1. VBi2CuO6 (#12): PET-OMat-S (machine-learned potential) average volume per atom 13.0 Å3/atom
2. ZnSr2O2Br2 (#12): AM05 average volume per atom 21.4 Å3/atom
3. SrRbCO3F (#187): GGA-PBEsol average volume per atom 16.4 Å3/atom; vs measured: volume = 16.65 Å³/atom (293 K, diffraction)
4. RhMo2Nb (#40): PET-OMAD-S (machine-learned potential) average volume per atom 15.5 Å3/atom
5. PdLaTe (#187): r2SCAN meta-GGA average volume per atom 25.6 Å3/atom
6. CuO (#131), ε_biax = +4.5% in the (100) plane: PET-MAD-S 1.6 (machine-learned potential) average volume per atom 11.2 Å3/atom; vs measured: unstrained CuO (C2/c): volume = 9.85 Å³/atom (diffraction)
7. SnSi3CGe3 (Amm2): GGA-PBEsol average volume per atom 18.4 Å3/atom
8. AlB2-type VB2: MS2 average volume per atom 7.8 Å3/atom; vs measured: volume = 7.82 Å³/atom (diffraction)
9. w-BN (P63mc), +1.2% uniaxial strain along [11-20]: GGA-PBEsol average volume per atom 5.9 Å3/atom; vs measured: unstrained BN (F-43m): volume = 5.91 Å³/atom (diffraction)
10. ScAgSSe (Cm): MACE-MPA-0 (machine-learned potential) average volume per atom 21.1 Å3/atom
11. Be2ZnSe2Te (I-4m2): HSE06 hybrid DFT average volume per atom 20.7 Å3/atom
12. Ni2LaAs2 (#164): HSE06 hybrid DFT average volume per atom 18.7 Å3/atom